First-principles data

Within PET-OMat-S (machine-learned potential), Ca2Rh3Co in R-3m, #166 is found to have an elastic modulus C44 of 32.51 GPa, a Poisson's ratio (Hill) of 0.318, a longitudinal wave velocity of the polycrystalline aggregate of 4.819 km/s, a transverse sound velocity v_t of the polycrystalline aggregate of 2.488 km/s and a Debye temperature from elastic constants of 320.1 K.
PtSe2 in Fd-3m, #227 was studied in PET-OMAD-S (machine-learned potential), where its volume equals 23 Å3/atom. When PtSe2 (P-3m1) is measured, the volume is 20.18 Å³/atom (diffraction).